Simulation summary

GFN1-xTB (tight binding) run on ReMo3S8 (space group P-6m2), +2.4% equibiaxial strain in (0001) (remark: doubtful: it relaxed to a cell whose proportions differ from the given one's by over 8%) finished: volume per atom = 18.5 Å³ per atom
PBE+U run on Ag8Eu3B6 (space group Fmmm) finished: total magnetic moment per atom = 1.27 μB/atom
PBEsol run on WSnO5 (space group I4mm) finished: ρ_calc = 4.898 g cm⁻³, mean distance to the closest neighbouring atom = 1.853 Å, unit cell dimension a = 5.285 Å, c = 9.285 Å, average Sn-site bond length (5 nearest neighbors) = 1.984 Å
LDA run on PbSe, free-standing 2D crystal (remark: doubtful) finished: conduction band minimum below the vacuum level = 4.21 eV
PBE run on PtZrS4, free-standing 2D crystal, uniaxial Δa/a_0 = -0.8%, with a the shortest lattice vector finished: transverse in-plane strain ε_trans = 0.159 %
LDA run on Ga5BAsSb5 (space group Pmm2) finished: volume per atom = 25.0 Å³ per atom
r2SCAN run on Ti2SrPbO6 (space group P4/mmm), pressurized to 5 GPa finished: calculated energy band gap = 1.86 eV [observed: Pb0.5Sr0.5TiO3 (alloy): optical gap 3.55 eV (film)]
PBE run on NiIrRuSi6 (space group I4mm) finished: formation energy from the elements = -0.38 eV atom⁻¹
r2SCAN+D4 run on klockmannite CuSe finished: mean density of states in a window of roughly ±0.4 eV centred on E_F = 0.349 states/eV per atom
PBEsol run on B2NAs (space group P-3m1) (remark: doubtful: it includes the strain energy of another functional's geometry) finished: formation energy from the elements = -0.11 eV atom⁻¹
HSE06@PBE run on SnGeSi4 (space group Imm2) finished: calculated smallest direct gap = 0.902 eV
PBEsol run on cubic perovskite FeLaO3 finished: mean density of states in a window of roughly ±0.2 eV centred on E_F = 0.428 states/eV per atom, spin polarization P close to the Fermi level = -50.49 %, highest spin moment of any atom = 2.688 Bohr magnetons [observed: FeLaO3 (orthorhombic perovskite, Pnma): ordered moment 4.6 μB (for Fe)]